Calculations on chalcopyrite magnesium germanium arsenide with r2SCAN+rVV10 yield an electron density-of-states effective mass of 0.11 m₀, a lightest principal electron mass of 0.11 m₀, a m*_e along the heaviest axis of 0.13 m₀, a vertical energy gap from the conduction band edge to the next band up of 0.29 eV, a hole density-of-states effective mass of 0.37 m₀ and a hole effective mass in the lightest direction of 0.23 m₀.
Calculations on Ti₂B₂H (space group R-3m, #166) (no spin) with DFT (r2SCAN) yield a formation energy from the elements of -0.82 eV atom⁻¹.
Calculations on Be₁₀P₂Se₇ (space group P4₂/nmc, #137) with r2SCAN+rVV10 yield a V/N of 16.0 Å^3/atom.
Calculations on CaHBr (space group P4/nmm) with DD-r2SCANH with spin-orbit coupling yield a DD-r2SCANH minimum direct gap minus fundamental gap of 0.00 eV.
With anisotropic Eliashberg theory in PBEsol, we obtain for LaPb₂ (space group Cmmm, #65) an anisotropic Eliashberg T_c of 0.4 K.
Calculations on PdTe (space group R3m) with DFT-PBEsol yield an electron-phonon resistivity at 300 K of 34.0 μΩ cm. In the lab, PdTe (NiAs-type hexagonal, P63/mmc) shows a resistivity of 61.7 μΩ cm (single crystal, 300 K, four-probe resistivity).
Calculations on lithium fluoride (space group R3m, #160) with DFT (r2SCAN) yield a calculated smallest valence-to-conduction band separation at the same k-point of 8.33 eV. When LiF (Fm-3m) is measured, the band gap is 14.2 eV (bulk).
Calculations on Ca₂Ti₂P₂H (space group I4/mmm, #139) with r2SCAN+rVV10 yield a total magnetic moment per atom of 0.00 μB per atom.